Simulation summary

platinum palladium silicide PtPdSi2 (P21/m, monoclinic), -2% biaxial strain in the (100) plane
functional: optB88-vdW
mean atomic volume: 15.2 A^3/atom

ReWCr10 intermetallic (P-1, triclinic), +3% biaxial strain in the (001) plane
functional: r²SCAN
mean atomic volume: 12.5 A^3/atom

yttrium tin germanide YSnGe (P63/mmc, hexagonal)
functional: PET-OMAD-S (machine-learned potential)
mean atomic volume: 24.0 A^3/atom

bismuth gallium chloride BiGaCl6 (R-3, rhombohedral)
functional: HSE
mean atomic volume: 25.5 A^3/atom

TaPt6Ga intermetallic (Cmmm, orthorhombic)
functional: MACE-MPA-0 (machine-learned potential)
mean atomic volume: 15.6 A^3/atom

O1-NiO2
functional: optB88-vdW
remark: doubtful: it relaxed to a cell whose proportions differ from the given one's by over 8%
mean atomic volume: 9.9 A^3/atom

YPb3 intermetallic (Pm-3m, cubic)
functional: HSE
mean atomic volume: 28.5 A^3/atom
experiment: volume = 28.05 Å³/atom (diffraction)

Cs2PbGe2Te4 (C2/m, monoclinic)
functional: GGA-PBEsol
mean atomic volume: 35.8 A^3/atom

rhenium molybdenum platinum telluride ReMo2PtTe8 (P2/m, monoclinic)
functional: r2SCAN+rVV10
mean atomic volume: 25.8 A^3/atom

Co2Ni3Pt3Al4 intermetallic (Pm, monoclinic), at 15 GPa
functional: GGA-PBEsol
mean atomic volume: 11.8 A^3/atom

MnSn6 (Cmcm), at 4 GPa
functional: SevenNet-l3i5 (machine-learned potential)
mean atomic volume: 23.4 A^3/atom

C10H7Sb3 (P-1, triclinic)
functional: r2SCAN+rVV10
mean atomic volume: 15.0 A^3/atom